HfZrSe2Te2, ultrathin sheet, under an in-plane biaxial strain of +3%
functional: GGA-PBE
remark: doubtful
DOS near E_F (about ±0.2 eV): 0.119 states/eV per atom

K2PbCuCl6 (Fm-3m), at 1.5 GPa
functional: r²SCAN
remark: doubtful
DOS near E_F (about ±0.2 eV): 0.158 states/eV per atom

ZrNbTa2Si4 (Pmmm, #47), pressure: 9 GPa
functional: LAK
DOS near E_F (about ±0.2 eV): 0.406 states/eV per atom

HfTiSe4 (P-4m2, #115)
functional: GGA-PBEsol
DOS near E_F (about ±0.2 eV): 0.117 states/eV per atom

RhCuAl4 (I422)
functional: BLYP
remark: doubtful: the k-mesh, or the interpolation on it, may be too coarse
DOS near E_F (about ±0.2 eV): 0.384 states/eV per atom

CSi3 (P3m1, #156), [0001] axis strained by +2.4%, remaining dimensions unchanged
functional: GGA-PBEsol
DOS near E_F (about ±0.2 eV): 0.262 states/eV per atom
mean carrier speed at the Fermi energy: 6.085 10⁵ m/s
σ (uniaxial, tension positive): 6.857 GPa

β′-MgAg, biaxial ε_∥ = -1.5%, (001) plane
functional: TPSS
DOS near E_F (about ±0.2 eV): 0.278 states/eV per atom
mean carrier speed at the Fermi energy: 12.68 10⁵ m/s
strain-induced change in total energy: 2.212 meV/atom
average in-plane normal stress (+ tensile, − compressive): -1.299 GPa

YbReMnSb2 (P3m1), at 1 GPa
functional: MS2
remark: 4f moments left out
DOS near E_F (about ±0.2 eV): 0.470 states/eV per atom
spin polarisation of the electronic states near the Fermi level: 36.12 %
maximum local spin moment: 3.168 μ_B

GaSn (I-4m2, #119)
functional: GGA-PBEsol
DOS near E_F (about ±0.2 eV): 0.488 states/eV per atom
mean carrier speed at the Fermi energy: 11.56 10⁵ m/s

body-centered cubic Tl
functional: LDA
DOS near E_F (about ±0.2 eV): 0.427 states/eV per atom
mean carrier speed at the Fermi energy: 13.40 10⁵ m/s
isotropically averaged Drude plasma energy: 8.991 eV
⟨ρλ⟩ (orientational average): 8.847 10⁻¹⁶ Ω m²
E − E_hcp: 1.60 meV/atom

ZrTa2 (I4/mmm), -1.5% uniaxial strain along [001]
functional: rSCAN
DOS near E_F (about ±0.2 eV): 1.213 states/eV per atom
mean carrier speed at the Fermi energy: 3.861 10⁵ m/s

LaNi2BiSi (I4mm)
functional: GGA-PBE
DOS near E_F (about ±0.2 eV): 0.601 states/eV per atom

Ru3Co (Pmm2, #25), constrained to the Ru3Pt lattice
functional: GGA-PBEsol
DOS near E_F (about ±0.2 eV): 1.130 states/eV per atom
mean carrier speed at the Fermi energy: 3.416 10⁵ m/s
spin polarisation of the electronic states near the Fermi level: 0.46 %
maximum local spin moment: 0.815 μ_B

RuNbO4 (I-4m2, #119)
functional: AM05
DOS near E_F (about ±0.2 eV): 0.660 states/eV per atom
spin polarisation of the electronic states near the Fermi level: -42.00 %
maximum local spin moment: 0.462 μ_B

LuScAuGa (F-43m, #216)
functional: r²SCAN
DOS near E_F (about ±0.2 eV): 0.488 states/eV per atom
mean carrier speed at the Fermi energy: 4.962 10⁵ m/s

CuZr (Pm-3m), -1.5% biaxial strain in the (111) plane
functional: LDA
DOS near E_F (about ±0.2 eV): 1.291 states/eV per atom
mean carrier speed at the Fermi energy: 3.196 10⁵ m/s
strain-induced change in total energy: 5.008 meV/atom

Zr2HfTaGe4 (Pmmm, #47), biaxial ε_∥ = +0.5%, (010) plane
functional: optB88-vdW
DOS near E_F (about ±0.2 eV): 0.447 states/eV per atom

Cr3SnP (P-421m)
functional: LDA
remark: doubtful
DOS near E_F (about ±0.2 eV): 0.647 states/eV per atom
spin polarisation of the electronic states near the Fermi level: 35.27 %
maximum local spin moment: 1.897 μ_B

Fe2Co2PtNi (P4mm, #99), biaxial ε_∥ = +2.4%, (001) plane
functional: GGA-PBE
DOS near E_F (about ±0.2 eV): 0.723 states/eV per atom
spin polarisation of the electronic states near the Fermi level: -57.06 %
maximum local spin moment: 2.803 μ_B
strain-induced change in total energy: 6.956 meV/atom
average in-plane normal stress (+ tensile, − compressive): 3.761 GPa

NiCo2SiGe (P3m1, #156), [11-20], [0001] shear strain component = +6.75%
functional: GGA-PBEsol
DOS near E_F (about ±0.2 eV): 0.761 states/eV per atom
strain-induced change in total energy: 11.81 meV/atom
shear stress σ_s: 4.670 GPa

Pd (Fm-3m)
functional: WC
DOS near E_F (about ±0.2 eV): 2.160 states/eV per atom
mean carrier speed at the Fermi energy: 2.917 10⁵ m/s
modulus of rigidity (Hill average): 55.10 GPa
VRH Young's modulus: 151.6 GPa
single-crystal elastic constant C11: 243.6 GPa
single-crystal elastic constant C12: 183.8 GPa
measured: shear modulus = 43 GPa (polycrystal, coarse-grained, fully dense), Young's modulus = 115 GPa (fcc, 293 K, static), C11 = 222.13 GPa (single crystal, 293 K, ultrasonic), C12 = 176.1 GPa (0 K, low-temperature limit)

Co2PtAl (Pmmm, #47)
functional: LDA
DOS near E_F (about ±0.2 eV): 1.209 states/eV per atom
mean carrier speed at the Fermi energy: 2.281 10⁵ m/s
spin polarisation of the electronic states near the Fermi level: -54.12 %
maximum local spin moment: 1.022 μ_B

Co3NiSi4 (R3, #146), pressure: 1.5 GPa
functional: RPBE
DOS near E_F (about ±0.2 eV): 0.389 states/eV per atom

β-CoAl
functional: GGA-PBE
DOS near E_F (about ±0.2 eV): 0.447 states/eV per atom
mean carrier speed at the Fermi energy: 3.042 10⁵ m/s
modulus of rigidity (Hill average): 109.1 GPa
VRH Young's modulus: 272.5 GPa
single-crystal elastic constant C11: 279.2 GPa
single-crystal elastic constant C12: 132.1 GPa
measured: Young's modulus = 294 GPa (B2)

SnCSi6 (R3m), +1% biaxial strain in the (0001) plane
functional: GFN1-xTB (tight binding)
DOS near E_F (about ±0.2 eV): 0.249 states/eV per atom
strain-induced change in total energy: 1.798 meV/atom
average in-plane normal stress (+ tensile, − compressive): 1.520 GPa

PdFe (Pm-3m, #221), pressure: 7.5 GPa
functional: GGA-PBE
DOS near E_F (about ±0.2 eV): 1.367 states/eV per atom
spin polarisation of the electronic states near the Fermi level: -84.90 %
maximum local spin moment: 3.001 μ_B
measured: PdFe (CuAu (L1_0) type, ordered, P4/mmm) at ambient pressure: ordered moment = 2.9 μB (for Fe, extrapolated to 0 K, neutron diffraction and magnetization)

La2MoSbTe2 (P-4m2, #115)
functional: optB88-vdW
DOS near E_F (about ±0.2 eV): 0.979 states/eV per atom

InFeO3 (P6_3/mmc, #194), [0001], [11-20] shear strain component = +3.6%
functional: SCAN
DOS near E_F (about ±0.2 eV): 0.258 states/eV per atom
spin polarisation of the electronic states near the Fermi level: 40.55 %
maximum local spin moment: 4.023 μ_B

SnGe3 (C2/m, #12)
functional: revPBE
remark: doubtful
DOS near E_F (about ±0.2 eV): 0.049 states/eV per atom

NaZrS2 (R3m, #160)
functional: GGA-PBEsol
DOS near E_F (about ±0.2 eV): 0.414 states/eV per atom
mean carrier speed at the Fermi energy: 4.831 10⁵ m/s

Pt2Si3 (P-3m1, #164)
functional: LAK
DOS near E_F (about ±0.2 eV): 0.391 states/eV per atom

alpha-Ti (P6_3/mmc, #194)
functional: RPBE
DOS near E_F (about ±0.2 eV): 1.106 states/eV per atom
mean carrier speed at the Fermi energy: 2.703 10⁵ m/s